Computed values

tetragonal RbAgC2 (P42/mmc); r2SCAN; density: 3.35 g/cm³; energy above competing phases: 370 meV/atom; cohesive energy: 4.37 eV/atom
orthorhombic ThUS3 (Pnma); PBE; density: 8.36 g/cm³; energy above competing phases: 51 meV/atom; cohesive energy: 6.06 eV/atom; states at Fermi level: 1.03 per eV per atom
tetragonal Pd2In (I4/mmm); r2SCAN; density: 10.97 g/cm³; cohesive energy: 4.03 eV/atom; states at Fermi level: 0.369 per eV per atom
triclinic manganese(III) oxide hydroxide (P1); PBE+U; volume: 9.8 Å³/atom; vs experimental value: MnO(OH) (Pnma): volume = 8.72 Å³/atom (diffraction)
tetragonal ThUBiN (P4/nmm); r2SCAN; formation energy: -1.09 eV/atom
orthorhombic RbBrCl2 (Pnma); r2SCAN+rVV10; volume: 30.1 Å³/atom
monoclinic Be3Al4O9 (Cm); r2SCAN; volume: 8.2 Å³/atom
NaAgPO4 (Pccm); r2SCAN; volume: 14.7 Å³/atom
KLuW2O8 (C2/c); HSE06; calculated band gap: 5.04 eV
tetragonal YFeO4 (I41/amd); PBE; net magnetic moment: 0.00 μB/atom
KCdMn2O8 (R-3); r2SCAN; volume: 14.2 Å³/atom
NaZnP (P4/nmm); LAK; net magnetic moment: 0.00 μB/atom
hexagonal Re4Cu3C (P-6m2); r2SCAN; bulk modulus: 254 GPa
triclinic H3B7O9 (P1); PBE; density: 0.79 g/cm³; energy above competing phases: 22 meV/atom; cohesive energy: 6.00 eV/atom
LiMn6Bi6 (P-62m), transition: Curie; PBE force theorem; Curie-Weiss temperature by the force theorem: 600 K; magnon bandwidth by the force theorem: 113 meV; spin-wave stiffness by the force theorem: 509 meV Å²
monoclinic CaLu2O4 (P2/m); r2SCANh; formation energy: -3.51 eV/atom
rhombohedral Fe3Rh2 (R-3m); r2SCAN; formation energy: -0.16 eV/atom
orthorhombic CsLiBeO2 (Pbcm); r2SCAN+rVV10; net magnetic moment: 0.00 μB/atom
hexagonal Th5Si3N (P63/mcm); r2SCAN; formation energy: -0.90 eV/atom
monoclinic Rb2TiTaTe6 (P2/c); r2SCAN+rVV10; net magnetic moment: 0.00 μB/atom
cubic Au4Al (Im-3m); r2SCAN; formation energy: -0.03 eV/atom
rhombohedral BiGaO3 (R3c); r2SCANh; calculated least direct gap: 4.50 eV; density: 9.01 g/cm³; energy above competing phases: 58 meV/atom
tetragonal manganese(II) niobate (P42/mnm); r2SCAN+U; lesser of the donor's d share of the valence edge and the acceptor's d share of the conduction edge: 51 %
orthorhombic RbAgBr2 (Cmcm); r2SCAN+rVV10; shear modulus: 9 GPa; Young's modulus: 24 GPa
triclinic CsAuCl3 (P-1); r2SCAN+rVV10; volume: 29.1 Å³/atom; vs experimental value: CsAuCl3 (Fm-3m): volume = 28.61 Å³/atom (diffraction)
rhombohedral LuMg3 (R3m); r2SCAN; formation energy: -0.02 eV/atom
Mn2Ga2S5 (P-3m1); PBE; formation energy: -0.62 eV/atom
Heusler GdPd2Sn; r2SCAN; density: 10.35 g/cm³; energy above competing phases: 36 meV/atom; cohesive energy: 4.70 eV/atom; states at Fermi level: 0.51 per eV per atom
burnt lime; HSE06; calculated least direct gap: 5.73 eV; vs experimental value: smallest direct gap = 6.88 eV (NaCl type, single crystal, 2 K, direct gap at X point)
tetragonal Tl2PoSe4 (I-42d); r2SCAN+rVV10; net magnetic moment: 0.00 μB/atom
Rb2K2NiH4 (I4/mmm); r2SCAN+rVV10; net magnetic moment: 0.00 μB/atom
rhombohedral Tl4CdF6 (R-3); HSEsol; net magnetic moment: 0.00 μB/atom